Computed values

According to SCAN+rVV10, CNiRh2Zn (space group P4/mmm) has a density of states within about 0.2 eV of the Fermi energy of 0.233 states/eV per atom.
At the SevenNet-l3i5 (machine-learned potential) level, AuNiYZn (space group R3m) (+1.5% (0001) biaxial strain) (remark: without LO-TO splitting) shows a highest phonon wavenumber at q = 0 (without LO–TO splitting) of 179 cm^-1.
At the DFT (PBEsol) level, Ba2O6TaY (space group I4/m) shows a minimum optical phonon frequency ω_min at the Γ point (imaginary modes negative) of 25.23 cm^-1.
According to DFT (PBEsol), Hf2Ti3MoN6 (space group P-3m1) has a heat of formation of -1.61 eV/atom.
At the DFT-LDA level, In2Mg6N (space group Fm-3m) shows a heat of formation of -0.35 eV/atom.
According to BLYP, Ba2F6Zn (space group P-3m1) (uniaxial strain ε = -1.5% along [0001]) has a calculated band-gap energy of 6.06 eV.
At the HSE06 hybrid DFT level, T′-phase CuLa2O4 (-0.75% (100) biaxial strain) (remark: without LO-TO splitting) shows a highest phonon wavenumber at q = 0 (without LO–TO splitting) of 508 cm^-1. When unstrained CuLa2O4 (Cmce) is measured, the highest zone-centre phonon is 684 cm⁻¹ (10 K, infrared reflectance with Kramers-Kronig analysis).
At the r2SCAN meta-GGA level, O6PbSiTe (space group P312) (remark: without LO-TO splitting) shows a highest phonon wavenumber at q = 0 (without LO–TO splitting) of 744 cm^-1.